First-principles data

cubic TaRu₃ in No. 221 by PW91 => elastic constant C44 173.7 GPa, Poisson's ratio (Hill average) 0.303, longitudinal speed of sound in a polycrystal 5.841 km/s, transverse speed of sound in a polycrystal 3.106 km/s, elastic Debye temperature 419.9 K
VWS₂Se₂, nanosheet by DFT (PBE) => mean distance to the nearest neighbour 2.425 Å, height between the outermost atoms 3.277 Å, lattice constant a 3.259 Å, lattice constant b 5.650 Å, mean distance from the V site to its 6 nearest neighbours 2.422 Å
Hf4S7Se in R3m by DFT (PBE) => mean electron effective mass 0.31 electron masses
ε-FeSi in P213, at 16 GPa by DFT (PBE) (remark: without LO-TO splitting) => highest zone-center phonon frequency 511 cm⁻¹ [lab value: FeSi (cubic, P213) at ambient pressure: highest zone-centre phonon 466 cm⁻¹ (single crystal, 20 K, infrared reflectivity with Kramers-Kronig analysis)]
rhombohedral InGaO₃ in No. 155, biaxially strained by +1% in the (0001) plane by HSE06@PBE => computed smallest direct gap 3.289 eV [lab value: unstrained InGaO3 (β-Ga2O3 type, C2/m): band gap 3.3 eV (approximate)]
orthorhombic KAlHf₂O₆ in No. 38 by DFT (PBEsol) => volume 18 Å³ per atom
PbO in Cmce by rev-vdW-DF2 => hole mass (harmonic mean over directions) 2.679 m_e
monoclinic sodium chromium oxide (NaCrO₂) in No. 12 by DFT-LDA (remark: doubtful: it includes the strain energy of another functional's geometry) => formation energy -2.2 eV per atom [lab value: NaCrO2 (R-3m): formation enthalpy -208.9 kcal/mol (298 K)]
CuGaSSe in Cc, -2.4% biaxial strain in the (100) plane by RPBE => volume 22 Å³ per atom
alpha-cristobalite SiO2 in P43212, +1% uniaxial strain along [110] by DFT (PBE) => lattice constant a 5.099 Å, lattice constant c 7.085 Å, density 2.167 g/cm³, mean distance to the nearest neighbour 1.635 Å, shortest distance from Si to its first shell of neighbours 1.635 Å, longest distance from Si to its first shell of neighbours 1.636 Å [lab value: unstrained SiO2 (cristobalite, P41212): density 2.26 g/cm³ (X-ray density, phase in fly ash sintered at 1200 C, X-ray diffraction); unstrained SiO2 (α-cristobalite, P41212): a = 4.969, c = 6.925 Å]
tetragonal InAgTe₂ in No. 113, biaxially strained by +4.5% in the (100) plane by vdW-DF-cx (remark: doubtful) => density of states within about 0.2 eV of the Fermi level 0.285 states/eV per atom
orthorhombic Cd₃ZnTe₂Se₂ in No. 35, biaxially strained by +1% in the (010) plane by PBE0@PBE => computed band gap 1.9 eV
rhombohedral Li₂GeTeO₆ in No. 146, lattice parameters set to Li₂ZrTeO₆ values by revTPSS => computed smallest direct gap 1.105 eV [lab value: unstrained Li2GeTeO6 (R3): band gap 4.65 eV (powder, diffuse reflectance)]
monoclinic hafnium(IV) silicate (HfSiO₄) in No. 11 by MACE-MPA-0 (machine-learned potential) => volume 11 Å³ per atom [lab value: HfSiO4 (I41/amd): volume 10.73 Å³/atom (diffraction)]
rhombohedral CdAc₄HgGe₂ in No. 166 by PET-OMat-S (machine-learned potential) => elastic constant C44 12.24 GPa, Poisson's ratio (Hill average) 0.366, longitudinal speed of sound in a polycrystal 2.680 km/s, transverse speed of sound in a polycrystal 1.233 km/s, elastic Debye temperature 131.0 K
trigonal Al₃As₂Sb in No. 156 by DFT (PBEsol) (remark: without LO-TO splitting) => highest zone-center phonon frequency 368 cm⁻¹
cubic SnSiO₄ in No. 216, lattice parameters set to GeSiO₄ values by PBE0@PBE => computed band gap 6.9 eV
tetragonal Sr₂ZrPbO₆ in No. 123 by MACE-MPA-0 (machine-learned potential) => volume 15 Å³ per atom
orthorhombic Nb₂TiVO₈ in No. 47 by MACE-MPA-0 (machine-learned potential) => bulk modulus 198 GPa
ZrTi3O8 in C222 by DFT (PBE) => lattice constant a 5.444 Å, lattice constant b 10.02 Å, lattice constant c 5.451 Å, density 4.053 g/cm³, mean distance to the nearest neighbour 1.954 Å, shortest distance from O to its first shell of neighbours 1.924 Å
zinc-blende SiGe in No. 216, biaxially strained by -0.8% in the (110) plane by GFN1-xTB (tight binding) => energy relative to the unstrained cell 1.463 meV/atom, mean in-plane stress, positive in tension -1.213 GPa
Ga4Al2P5As in Cm, +2% biaxial strain in the (001) plane, other dimensions held by DFT (PBEsol) => mean electron effective mass 0.14 electron masses
tetragonal Au₈O₃S in No. 111, biaxially strained by -1.6% in the (001) plane by PW91 => computed band gap 0.4 eV
sinoite (disilicon dinitride oxide) by B3LYP => computed band gap 6.8 eV
BaTiO3 in Amm2 by DFT (PBE) => formation energy -3.1 eV per atom [lab value: BaTiO3 (P4mm): formation enthalpy -1659.8 kJ/mol (298 K)]
SnGe in P63/mmc by TPSS (remark: doubtful: it relaxed to a cell whose proportions differ from the given one's by over 8%) => density of states within about 0.2 eV of the Fermi level 0.516 states/eV per atom, mean Fermi velocity 10.73 10⁵ m/s, energy relative to the P2/c structure 52.41 meV/atom
trigonal GaAlNAs in No. 156, biaxially strained by -2% in the (0001) plane by SevenNet-l3i5 (machine-learned potential) => volume 17 Å³ per atom
tetragonal HfNi₁₂Ga₃ in No. 123, biaxially strained by -1% in the (001) plane by DFT-LDA (remark: doubtful) => density of states within about 0.4 eV of the Fermi level 0.757 states/eV per atom
MgSnN2 in R3m by PET-OMAD-S+D3(BJ) (machine-learned potential) => shear modulus (Hill average) 56.27 GPa, Young's modulus (Hill average) 147.0 GPa, elastic constant C11 229.2 GPa, elastic constant C12 92.89 GPa, elastic constant C13 66.24 GPa, elastic constant C33 232.4 GPa
trigonal lanthanum yttrium sulfide (LaYS₃) in No. 156, uniaxial strain ∥ [0001]: +3.6% by PET-OMAD-S (machine-learned potential) => volume 25 Å³ per atom
monoclinic Pt₃Hg₃Sn₂ in No. 6 by PET-OMat-S (machine-learned potential) => volume 21 Å³ per atom
orthorhombic Hf₂GeTiO₈ in No. 25 by r2SCAN meta-GGA => computed band gap 1.9 eV